Computed values

We ran r²SCANh on SmPO4 (space group P21/c) (remark: 4f levels left out) and found that its calculated minimum direct energy gap is 7.42 eV.
We ran LC-ωPBE on sillenite Bi₁₂GeO₂₀ (with r2SCAN cell and atomic positions) and found that its calculated minimum direct energy gap is 8.81 eV.
We ran r2SCAN on BiTaO4 (space group Pnna) and found that its calculated minimum direct energy gap is 3.54 eV. Experiment gives BiTaO4 (P-1) a band gap of 3.06 eV (powder, UV-vis diffuse reflectance).
We ran QSGW on InAlP2 (space group I-42d) (on the r2SCAN structure) and found that its calculated minimum direct energy gap is 2.80 eV. In the lab, In0.5Al0.5P (zincblende random alloy, F-43m) shows a smallest direct gap of 2.6 eV (film, low-temperature optical absorption).
We ran LC-ωPBE on Li₂EuGeS₄ (space group I4̄2m, tetragonal) (with r2SCAN cell and atomic positions) and found that its calculated minimum direct energy gap is 7.25 eV.
We ran DD-r²SCANH with spin-orbit coupling on Nb3Se5Cl7 (space group P21/m) (on the r2SCAN+rVV10 structure) and found that its calculated minimum direct energy gap is 2.57 eV. Measurements on it find a band gap of 1.49 eV (monoclinic, 300 K).
When calcium silicon nitride (space group Pbca, orthorhombic) is calculated with HSE06+D3, the calculated minimum direct energy gap is 4.94 eV. In the lab, it shows an optical gap of 4.16 eV (orthorhombic, powder, diffuse reflection spectrum).
We ran r²SCANh on rock-salt AgF (space group Fm-3m) and found that its calculated minimum direct energy gap is 2.50 eV. When it is measured, the smallest direct gap is 4.63 eV (single crystal, direct transition at zone centre).
When KSb (space group P21/c) is calculated with r²SCAN0, the calculated minimum direct energy gap is 2.02 eV. Measurements on it find a band gap of 0.9 eV.
We ran PBE0 on bismuthinite (Bi2S3) (space group Pnma) and found that its calculated minimum direct energy gap is 2.74 eV. When Bi2S3 (Pnma) is measured, the smallest direct gap is 1.7 eV (electrodeposited film).
We ran HSE06+D3 on lithium perchlorate (space group Pnma, orthorhombic) and found that its calculated minimum direct energy gap is 8.68 eV.
When Ba₃P₃O₁₀Cl (space group Pca2₁, orthorhombic) is calculated with r2SCAN, the calculated minimum direct energy gap is 6.02 eV.
When Pb2VO2(SeO3)2Cl (space group P21) (on the r2SCAN structure) is calculated with HSE06 with spin-orbit coupling, the calculated minimum direct energy gap is 2.63 eV.
When eulytite-type bismuth orthogermanate (with r2SCAN cell and atomic positions) is calculated with LAK, the calculated minimum direct energy gap is 4.35 eV. In the lab, it shows a band gap of 4.1 eV (eulytite, 298 K, approximate).
When α-tellurium(IV) oxide (with r2SCAN cell and atomic positions) is calculated with r²SCAN0, the calculated minimum direct energy gap is 5.21 eV. When it is measured, the smallest direct gap is 3.79 eV (alpha-TeO2 (paratellurite), powder, diffuse reflectance spectroscopy).
When zinc-blende BP (space group F-43m) (on the r2SCAN structure) is calculated with B3LYP, the calculated minimum direct energy gap is 4.85 eV. As measured, BP (F-43m) has a smallest direct gap of 4.25 eV (film, photo- and electroreflectance).
We ran HSE06+D3 on monoclinic Li2ZrO3 (space group C2/c) and found that its calculated minimum direct energy gap is 5.59 eV. Measurements on it find a smallest direct gap of 5.5 eV (powder, UV-vis diffuse reflectance).
We ran PBE0 on paraelectric antimony sulphoiodide (geometry: r2SCAN-rVV10) and found that its calculated minimum direct energy gap is 3.02 eV. Experiment gives SbSI (Pnma) a smallest direct gap of 1.88 eV (paraelectric, along c, 298 K, E parallel to c, absorption edge).
We ran HISS on B1 yttrium(III) nitride (with r2SCAN cell and atomic positions) and found that its calculated minimum direct energy gap is 2.14 eV. In the lab, it shows a smallest direct gap of 1.45 eV (powder, optical absorption edge).
We ran B3LYP on wurtzite CdSe (space group P63mc) (on the r2SCAN+rVV10 structure) and found that its calculated minimum direct energy gap is 1.77 eV. When CdSe (P63mc) is measured, the band gap is 1.7 eV (300 K).
When La₄Cu₆MnS₁₀ (space group P1̄, triclinic) is calculated with r²SCAN+D3 (remark: D3 may have made this false), the calculated minimum direct energy gap is 1.72 eV.
We ran G0W0@r²SCAN on marcasite-type OsAs₂ (with r2SCAN cell and atomic positions) and found that its calculated minimum direct energy gap is 1.25 eV.
We ran rVV10 on antiferroelectric potassium cyanide and found that its calculated minimum direct energy gap is 5.25 eV.
When CsCdAuS₂ (space group Cmme, orthorhombic) (geometry: r2SCAN-rVV10) is calculated with PBE0, the calculated minimum direct energy gap is 3.99 eV.